First-principles data

With MACE-MPA-0 (machine-learned potential), we obtain for RbCuAlN2 (space group P-4m2) (-0.5% biaxial strain parallel to (001)) a volume of 16.8 Å³/atom. With HSE, we obtain for Cs2BiVO4 (space group C2) a calculated band gap of 2.09 eV. Calculations on VPtS2Se2 (space group C2/m) with PBE+D3(BJ) yield a density of states within about 0.2 eV of the Fermi level of 0.382 states/eV per atom, a spin polarisation near the Fermi level of 63.56 % and a largest spin moment on one atom of 1.102 μB. With PET-MAD-S 1.6 (machine-learned potential), we obtain for ScTaP2 (space group P-3m1) (+1% biaxial strain parallel to (0001)) a volume of 17.7 Å³/atom. With r²SCAN, we obtain for PdNiGeSi (space group Pm) (-1% uniaxial strain along [100]) a calculated band gap of 0.00 eV. Calculations on bcc In with WC yield a volume of 26.3 Å³/atom. Experiment gives In (I4/mmm) a volume of 26.02 Å³/atom (diffraction). With MACE-MPA-0 (machine-learned potential), we obtain for ordered Mg0.5Zn0.5O (space group P3m1) a lowest optical phonon at the zone centre (negative if imaginary) of 128.2 cm⁻¹. Calculations on a two-dimensional structure of InGa5Te5Se with GGA-PBE yield a calculated smallest direct gap of 1.326 eV. With GGA-PBEsol, we obtain for Na2ZnPbO4 (space group I-4m2) (at a pressure of 3 GPa) a lattice constant a of 4.563 Å, a lattice constant c of 8.945 Å, a density of 6.822 g/cm³, a mean distance to the nearest neighbour of 2.095 Å and a mean distance from the Zn site to its 6 nearest neighbours of 2.190 Å. Calculations on LiPbCoF6 (space group P321) with r²SCAN yield a magnetic moment of 0.15 μB/atom. Calculations on KMnSb (space group P4/nmm) with PBE+U yield a calculated smallest direct gap of 1.107 eV. With HSE06@PBE, we obtain for Ca2OTe (space group R-3m) a calculated band gap of 1.31 eV. Calculations on Sr2ZrSnO6 (space group I4/m) with r²SCAN yield a volume of 13.6 Å³/atom. Calculations on face-centered cubic Pd with r²SCAN yield a volume of 15.1 Å³/atom. As measured, it has a volume of 14.75 Å³/atom (diffraction). Calculations on K3Cl2Br (space group P-3m1) (+2% biaxial strain in the (0001) plane) with GGA-PBEsol yield a volume of 28.0 Å³/atom. Calculations on GaLu3O6 (space group R3) with HSE06@PBE yield a calculated band gap of 5.54 eV. Calculations on beta-Bi2Pd (-2.4% biaxial strain parallel to (001)) with PBE+D3(BJ) yield a volume of 23.6 Å³/atom. Experimentally, unstrained Bi2Pd (I4/mmm) has a volume of 24.46 Å³/atom (diffraction). Calculations on Na4TiP2O9 (space group Cmme) (+1% uniaxial strain along [001]) with GGA-PBEsol yield a lattice constant a of 7.005 Å, a lattice constant b of 15.51 Å, a lattice constant c of 7.683 Å, a density of 2.751 g/cm³, a mean distance to the nearest neighbour of 1.779 Å and a shortest distance from P to its first shell of neighbours of 1.526 Å. Calculations on rhombohedral Bi (space group R-3m) (-1.5% biaxial strain parallel to (0001)) with r²SCAN yield a strain normal to the (0001) plane of 2.590 %. Calculations on WSeTe (space group R3m) with rev-vdW-DF2 yield a formation energy of -0.27 eV/atom. With GGA-PBE, we obtain for Ca3V6Cu2Al (space group C2/m) a lattice constant a of 9.079 Å, a lattice constant b of 5.240 Å, a lattice constant c of 9.779 Å and a β of the conventional cell of 108.3 °. Calculations on PbBi2Te4 (space group I-4m2) with GGA-PBE yield a volume of 37.2 Å³/atom. Calculations on a two-dimensional structure of GaSBr (in-plane strain: -0.5%, biaxial) with GGA-PBEsol yield an electron effective mass of 0.63 m_e. With PET-MAD-S 1.6 (machine-learned potential), we obtain for WMoSi4 (space group C2/m) (-1.5% biaxial strain in the (001) plane) an energy relative to the unstrained cell of 9.048 meV/atom and a mean in-plane stress, positive in tension of -7.490 GPa.